Calculated properties

## La$_2$Ir$_2$Ni [No. 71]
hybrid DFT (HSE06) results
lowest optical-branch frequency at the BZ center (negative for an imaginary mode): 66.25 cm^-1

## NaLiCdO2 [C2/m]
HSEsol results
average volume per atom: 12.6 A^3/atom

## delta-GaSe [P63mc], -1% uniaxial strain along [11-20]
CHGNet 0.3.0+D3(BJ) (machine-learned potential) results
average volume per atom: 23.8 A^3/atom
experimental value: unstrained GaSe (P63mc): volume = 24.41 Å³/atom (diffraction)

## CaZn$_4$Se$_4$Te [No. 44]
DFT (r2SCAN) results
mass density: 4.744 g/cc
average nearest-neighbor distance: 2.529 Å
cell parameter a: 4.162 Å
lattice parameter b: 4.166 Å
unit-cell edge length c: 30.08 Å
average nearest-neighbor distance at the 4-coordinate Ca site: 2.799 Å

## Zn$_2$TiSnO$_6$ [No. 146]
HSE06+BSE results
lowest direct exciton binding energy: 0.810 eV
optical gap (lowest bright exciton): 4.068 eV
refractive index at λ = 589 nm from the Bethe–Salpeter equation: 2.215

## FeCuN [No. 129], pressure: 8 GPa
hybrid DFT (HSE06) results
DOS within ~0.2 eV of E$_F$: 0.259 states/eV per atom
spin polarization P close to the Fermi level: -19.33 %
largest atomic spin magnetic moment: 3.718 μB

## A-type Gd$_2$O$_3$, ε$_{biax}$ = -3.6% in the (10$\bar{1}$0) plane
hybrid DFT (HSE06) results
largest atomic spin magnetic moment: 6.922 μB
strain energy: 16.53 meV atom⁻¹
average in-plane normal stress (+ tensile, − compressive): -5.360 GPa

## TeSe$_3$O$_8$ [No. 40], uniaxially strained by -3% along [010], zero transverse strain
SCAN+rVV10 results
strain energy: 2.594 meV atom⁻¹
uniaxial stress σ (positive in tension): -1.517 GPa

## InAl3P4 [P3m1]
hybrid DFT (HSE06) results
theoretical band gap: 2.19 eV

## LiTlHfF$_6$ [No. 149]
DFT (PBEsol) results
second-order elastic constant C$_{13}$: 18.12 GPa
second-order elastic constant C$_{33}$: 35.31 GPa
second-order elastic constant C$_{44}$: 11.28 GPa
Voigt-Reuss-Hill Poisson ratio ν$_{VRH}$: 0.323
polycrystalline longitudinal sound velocity: 2.759 km/s
speed of sound (shear waves, polycrystal): 1.410 km/s

## Ga$_3$AlNAs$_3$ [No. 156]
DFT (PBEsol) results
remark: without LO-TO splitting
highest Γ-point phonon frequency: 568 cm^-1

## WMoAl$_2$ [No. 47]
DFT (PBEsol) results
remark: doubtful
mean Fermi speed: 5.874 10⁵ m/s